DFT results

B3 aluminum monophosphide | PBE+D3(BJ) | shear modulus (VRH average): 48.82 GPa | Young's modulus (Voigt–Reuss–Hill average): 123.4 GPa | total energy per atom referenced to the wurtzite (B4) structure: -5.36 meV/atom | Poisson's ratio from the Hill-averaged bulk and shear moduli: 0.264 | empirically estimated Vickers hardness: 7.371 GPa [experiment: Vickers hardness = 9.4 GPa (zincblende)]
Mg2SnO3 (space group Immm) | DFT (PBE) | calculated density: 4.879 g/cm3 | ⟨dNN⟩: 2.138 Å | cell length a: 3.137 Å | lattice parameter b: 4.677 Å | lattice parameter c: 9.989 Å | mean Sn-site bond distance (CN = 6): 2.462 Å
pentlandite nonacobalt octasulfide, -1.5% isotropic strain within the (110) plane | DFT (PBEsol) | volume per atom: 13 Å³ per atom [experiment: unstrained Co9S8 (Fm-3m): volume = 14.39 Å³/atom (diffraction)]
SiO2 (space group C2/c), -1.6% uniaxial strain along [001] | PW91 | me*: 0.55 m_e [experiment: SiO2 (amorphous): electron mass = 0.5 m_e (film, tunnelling effective mass, thermally grown thin oxide, Fowler-Nordheim tunnelling)]
Ge3Si3N8 (space group C2) | PET-OMAD-S (machine-learned potential) (remark: without LO-TO splitting) | highest optical phonon frequency at Γ: 907 cm⁻¹
Nb3W3C2N4 (space group Cm), +0.75% isotropic strain within the (001) plane | DFT (r2SCAN) | volume per atom: 11 Å³ per atom
Ba2SnTiO6 (space group Fm-3m) | DFT (LDA) | calculated Eg^dir: 2.591 eV
GeMoTe3, 2D form | DFT (PBEsol) (remark: not the ground state; doubtful) | maximum atom-resolved spin moment: 1.882 μB
Pb3Si3N8 (space group Pm) | PET-OMat-S (machine-learned potential) | E_f: 0.1 eV/atom
AgLiTaNbO6 (space group R3) | SevenNet-l3i5+D3(BJ) (machine-learned potential) | wavenumber of the lowest-lying optical phonon at the Brillouin zone centre (negative if imaginary): 80.13 cm⁻¹
ZnGeO2 (space group C2/m), under an applied pressure of 4.5 GPa | HSE06@PBE | calculated bandgap: 2.5 eV
ditantalum pentoxide (space group Cmmm), +1.6% equibiaxial strain in (001), other strain components zero | DFT (PBEsol) | reciprocal of the direction-averaged inverse hole effective mass: 2.088 m_e